DFT results

Crystal  Space group  System  Theory  Remark  Result  measured
antifluorite K$_2$S (111) surface  -  17.2 Å slab  LDA  -  ionisation energy 3.08 eV  -
inverse spinel Ga$_2$MgO$_4$  Imma  v$_\text{Ga}$[0] center (4-fold site), periodic cell with 28 atoms  PBEsol  -  calculated largest E$_g$ near the Fermi energy 2.061 eV; calculated energy gap between occupied and unoccupied states 0.000 eV  -
AlLi  -  (110) surface slab, approximately 11 Å thick, with Cd on the outermost Li sites  PBE  -  work function 3.77 eV  -
Ge$_2$N$_2$O (110) surface  Cmc2$_1$  9.8 Å slab  r²SCAN  -  surface energy per unit area 1.51 J/m²  -
SnCuAg$_2$  Pmmn  -  PBEsol  -  calculated electronic band gap 0.00 eV  -
GeBi$_2$Te$_4$  R$\bar{3}$m  two-dimensional structure, 1-layer slab  SevenNet-l3i5 (machine-learned potential)  doubtful: it includes the strain energy of another functional's geometry  formation energy -0.19 eV/atom  -
SrI$_2$ (100) surface  Pnma  6.3 Å slab  HSE06@PBE  -  calculated lowest direct band-gap energy E$_{dir}$ 4.912 eV  -
SnZrO$_4$  P2$_1$/c  -  PET-OMAD-S (machine-learned potential)  doubtful: the cell and its end members may not have kept one structure  SnO$_2$–ZrO$_2$ mixing energy (Pa$\bar{3}$ endmembers as reference) 60.42 meV atom⁻¹  -
ordered Hf$_{0.5}$Ti$_{0.5}$O$_2$ (110) surface  I4$_1$md  7.1 Å slab  PBEsol  -  ionisation energy 7.61 eV  -
MnFeNi2  I-4m2  (100) surface, 3.6 Å film  LDA  -  calculated electronic band gap 0.00 eV  -
RhSi (001) surface  P2$_1$/c  10.2 Å slab  MS2  -  work function 4.65 eV  -
In3PAs2  P3m1  neutral P-on-As antisite (site 1 of 2), 24-atom cell  PBE0  -  calculated largest E$_g$ near the Fermi energy 1.131 eV; calculated energy gap between occupied and unoccupied states 1.131 eV  undoped In3PAs2 (alloy, F-43m): band gap 0.7 eV (0 K, transmission edge and photoluminescence)